DFT results

v2-sregTM run on VGaO3 (space group P63/mmc) finished: density of states N(E) averaged over approximately E_F ± 0.2 eV = 0.949 states/eV per atom, electron spin polarization in an energy window around E_F = 100 %, maximum local spin moment = 1.873 μ_B
MACE-MPA-0 (machine-learned potential) run on Y2TiAg6 (space group #191) finished: E_form = -0.11 eV/atom
PBEsol run on Nb2Al (space group I4/mmm) finished: density of states N(E) averaged over approximately E_F ± 0.2 eV = 1.046 states/eV per atom, mean magnitude of the group velocity on the Fermi surface = 2.879 10⁵ m/s, modulus of rigidity (Hill average) = 55.81 GPa, E_Hill = 149.9 GPa, elastic tensor component C11 = 225.8 GPa, elastic tensor component C12 = 146.4 GPa
HSE12 run on BaLiSi (space group P63/mmc), on the lattice of BaZnSi finished: density of states N(E) averaged over approximately E_F ± 0.2 eV = 0.473 states/eV per atom
HSE06+D3(BJ) run on Sn5SSe5Te4 (space group P3m1), -1% biaxial strain in the (0001) plane finished: density of states N(E) averaged over approximately E_F ± 0.4 eV = 0.163 states/eV per atom
SCAN+rVV10 run on Mn5B2Si (space group #140) finished: net spin moment = 1.15 μ_B/atom [experiment: saturation moment per atom 0.7664 μB (polycrystal, 5 K, SQUID magnetometry)]
PBEsol run on Ba2Sc2O5 (space group C2/m), on the lattice of Sr2Sc2O5 (remark: doubtful) finished: m_h* (harmonic average over directions) = 1.446 m_0
MACE-MPA-0 (machine-learned potential) run on ZrIr (space group Pmma) finished: mean atomic volume = 18.1 Å³ per atom [experiment: ZrIr (Pm-3m): volume 18.26 Å³/atom (diffraction)]